## Cs3BrI2 (C2/m), at p = 1.5 GPa
PBE0@PBE results
calculated minimum direct band gap: 5.777 eV

## AgLi3Cl3Br (I4mm), under uniaxial strain of -1% in the [110] direction
HSE06@PBE results
calculated minimum direct band gap: 4.785 eV

## alpha-SnSe
DFT-LDA results
calculated minimum direct band gap: 0.547 eV
measured: smallest direct gap 1.05 eV (orthorhombic layered Pmcn, 300 K, polarised white-light reflection/transmission)

## AlLiO2 (R3m)
GW (G0W0@PBEsol) results
calculated minimum direct band gap: 7.878 eV

## HfZrBa2O6 (P4/mmm)
DFT (PBEsol) results
calculated minimum direct band gap: 3.405 eV

## NbLuO4 (P-4m2), at p = 2.5 GPa
r2SCAN meta-GGA results
calculated minimum direct band gap: 2.358 eV

## diamond-cubic Ge
HSE06 hybrid DFT results
calculated minimum direct band gap: 0.370 eV

## Ge2As2Te5 (P-3m1), -2.4% isotropic strain within the (0001) plane
MS2 results
remark: doubtful: the gap is so narrow that the bands may be crossed or inverted
calculated minimum direct band gap: 0.434 eV

## BiBaNa (P-62m), +2.25% isotropic strain within the (0001) plane
HSE06@PBE results
calculated minimum direct band gap: 0.738 eV

## HgMgSe2 (P3m1), under uniaxial strain of -0.75% in the [1-100] direction
HSE06@PBE results
calculated minimum direct band gap: 1.098 eV

## half-Heusler PdScSb
r2SCAN meta-GGA results
calculated minimum direct band gap: 1.236 eV

## BiF3 (Pnma), +2% biaxial strain in the (001) plane
DFT (PBE) results
calculated minimum direct band gap: 5.257 eV

## GeSi7 (I-42m)
HSE06@PBE results
calculated minimum direct band gap: 1.254 eV

## GaIn3P4 (P-43m)
HSE06@PBE results
calculated minimum direct band gap: 1.286 eV
measured: In0.75Ga0.25P (P63mc): band gap 1.6 eV (nanostructure, 10 K, photoluminescence assigned to band-to-band emission)

## rutile TiO2 (P42/mnm)
BLYP results
calculated minimum direct band gap: 1.755 eV
measured: smallest direct gap 3.2 eV (rutile)

## Cs2FCl (R-3m)
DFT (PBE) results
calculated minimum direct band gap: 5.032 eV